Simulation summary

Zr4TiCu (P4/mmm) | r2SCAN | shear modulus μ: 34.0 GPa | elastic modulus (E): 91.4 GPa | Poisson's ratio σ: 0.34 | volumetric mass density: 6.43 g cm⁻³ | bulk modulus B: 97.2 GPa | universal anisotropic index: 2.4
Co2MgCaF8 (No. 65) | r2SCAN+U | mean atomic spin moment of cobalt including its induced spin density: 3 μB
Ga4Ti8CN3 (No. 164) | r2SCAN | imaginary part of the interband dielectric function at 3 eV: 13 | imaginary part of the interband dielectric function at 5 eV: 14
Ga5Zn2Mg4 (No. 10) | r2SCAN | imaginary part of the interband dielectric function at 0.5 eV: 160 | imaginary part of the interband dielectric function at 0.75 eV: 88 | imaginary part of the interband dielectric function at 1 eV: 60 | imaginary part of the interband dielectric function at 1.25 eV: 44 | imaginary part of the interband dielectric function at 1.5 eV: 32 | imaginary part of the interband dielectric function at 2 eV: 19
Ta6C3N (No. 146) | r2SCAN | density of electronic states at εF: 0.45 per eV per atom
LaTaP2O12S (No. 9) | r2SCAN | average QTAIM atomic volume of La: 20.2 Å^3 | average QTAIM atomic volume of Ta: 9.2 Å^3 | average QTAIM atomic volume of P: 2.8 Å^3 | average QTAIM atomic volume of S: 3.4 Å^3 | average QTAIM atomic volume of O: 16.8 Å^3
NbTi2ZrN4 (No. 10) | r2SCAN | formation enthalpy: -1.71 eV per atom
BaC2S2O6F6 (No. 15) | r2SCAN+rVV10 | CB effective mass mn* within the layers: 2.1 m_0 | electron DOS effective mass: 3.6 m_0 | 300 K effective density of conduction-band states NC: 1.7e+20 cm⁻³ | energy of the next conduction band above the lowest one: 0.00 eV | mh: 9.1 m_0 | in-plane hole mass: 6.1 m_0
SrScPt2Al (I-4m2) | r2SCAN | orbital-resolved DOS at EF for Sr 4d (eV⁻¹ per Sr atom): 0.49 | orbital-resolved DOS at EF for Sc 3d (eV⁻¹ per Sc atom): 0.66 | orbital-resolved DOS at EF for Pt 5d (eV⁻¹ per Pt atom): 0.19 | orbital-resolved DOS at EF for Al 3p (eV⁻¹ per Al atom): 0.70
AuRh2Ge4 (No. 166) | r2SCAN | minimum rhodium–germanium bond distance d_min: 2.49 Å | minimum rhodium–gold bond distance d_min: 2.72 Å
TlZnAsO4 (P21) | HSE06 | calculated minimum direct energy gap: 4.72 eV | calculated band gap with SOC: 4.48 eV | calculated minimum direct band gap with spin-orbit coupling: 4.59 eV
Sr2InTaO6 (I4/m) | HSE06 | calculated E_gap: 5.92 eV; vs experiment: Sr2InTaO6 (P21/c): band gap = 3.84 eV (powder, diffuse reflectance)